Calculated properties

Rh2CdGe3 [Fmm2]
functional: SevenNet-0 (machine-learned potential)
GH: 22.50 GPa
Hill-averaged Young's modulus: 63.89 GPa
maximum zone-centre vibrational frequency of the computational cell: 241.0 cm⁻¹

Cu₂SrSb₂ [P4/nmm]
functional: r²SCAN+D3(BJ)
average DOS within approximately ±0.4 eV of the Fermi level: 0.266 states/eV per atom

Zn₂MgO₃ [Cm], La at the Mg position, 1 in 6
functional: LDA
substitution energy E_sub: 0.06 eV

SrKCO₃F [P6̄m2]
functional: PBEsol
calculated largest eigenvalue gap in the neighborhood of the Fermi level: 4.183 eV
calculated gap between the highest occupied and lowest unoccupied levels: 4.183 eV
experiment: optical gap 6.36 eV (single crystal, UV transmission cut-off wavelength)

3R-InCuO₂
functional: PBEsol
heat of formation: -1.15 eV per atom

zincblende GaP [F4̄3m], (1 1 0) face, 15.4 Å film
functional: PBE+D3(BJ)
E_vac − E_CBM: 4.17 eV
experiment: electron affinity 3.45 eV (single crystal, (110) face, cleaved surface, approximate preliminary value, photoemission)

Al₄PAs₃ [R3m], Si at the Al position (site 1 of 4), under +3% of biaxial strain in the (0001) plane ({111} on the underlying cubic axes), 1 in 16
functional: LDA
remark: doubtful: the moment doesn't fit the electron count, so bands are partly filled on this k-mesh
total spin magnetic moment of the cell: 0.606 μ_B
maximum spin magnetic moment on a single atom: 0.059 μ_B

Hg₂SeS [P4̄m2]
functional: AM05
remark: doubtful
GH: 11.80 GPa
Hill-averaged Young's modulus: 32.94 GPa
isotropic Poisson ratio (VRH): 0.396
polycrystalline longitudinal sound velocity: 3.010 km s⁻¹
aggregate shear-wave velocity VS: 1.250 km s⁻¹
Debye temperature ΘD from the average sound velocity: 138.4 K

scheelite-type MoSrO₄ [I4₁/a], neutral missing Sr atom, 24-atom cell
functional: LAK
total spin magnetic moment of the cell: 2 μ_B
maximum spin magnetic moment on a single atom: 0.522 μ_B

Fe₄Ba₂P₃Br₃ [Amm2]
functional: PBEsol
a: 5.175 Å
lattice constant b: 7.702 Å
lattice constant c: 13.30 Å
density: 5.206 g/cm³
⟨dNN⟩: 2.463 Å
average nearest-neighbor distance around Ba (CN = 12): 3.447 Å

AlInPAs [R3m], (112̄0) face, 6.1 Å film
functional: WC
E_vac − E_CBM: 4.78 eV

NbSiC₂ [P6₃mc]
functional: PBEsol
a: 3.202 Å
lattice constant c: 10.95 Å

WSiC₂ [R3m], Ga at the Si position, 1 in 7
functional: r²SCAN+SOC
remark: doubtful: it includes the strain energy of another functional's geometry
substitution energy E_sub: 0.80 eV

MnMgTe₂ [P4̄m2], Ga at the Mg position, 1 in 8
functional: PBE
remark: doubtful
total spin magnetic moment of the cell: 0.495 μ_B
maximum spin magnetic moment on a single atom: 4.152 μ_B

thortveitite-type V₂Zn₂O₇, (1 1 0) face, 10.1 Å film
functional: LDA+U
E_vac − E_CBM: 5.17 eV

Cs2TeI6 [Fm-3m], (111) surface, 20.1 Å film
functional: SCAN
ionization potential (IP): 5.98 eV

LaZnSbO [P4/nmm], (100) surface, 4.2 Å film
functional: r²SCAN
calculated direct band gap: 0.856 eV

hexagonal GaTe, 2D sheet, 2 layers
functional: PBE+D4
E_vac − E_CBM: 4.07 eV

Pt₄FeY [P6̄m2]
functional: PBEsol
calculated energy gap: 0.00 eV

NiCoSi₂ [Pmm2], (1 1 0) face, 4.3 Å film
functional: r²SCAN
remark: doubtful: it includes the strain energy of another functional's geometry
surface energy per unit area: 1.39 J/m^2

Ni₂Co [P3̄m1], (0001) face, 18.0 Å film
functional: r²SCAN
remark: doubtful: it includes the strain energy of another functional's geometry
surface energy per unit area: 1.94 J/m^2

C40 NbSi2 [P6422], (0001) surface, 6.6 Å film
functional: PET-OMat-S (machine-learned potential)
surface energy per unit area: 1.88 J/m^2

InAgAu₃ [P3m1], (112̄0) face, 4.6 Å film
functional: LDA
remark: doubtful: it includes the strain energy of another functional's geometry
surface energy per unit area: 1.18 J/m^2

GeSi₇ [R3m], B at the Si position (site 6 of 7), 1 in 28
functional: PBE
a: 3.847 Å
lattice constant c: 37.83 Å
mean dopant–neighbour distance over the 4 closest atoms: 2.105 Å
change in average atomic volume: -2.836 %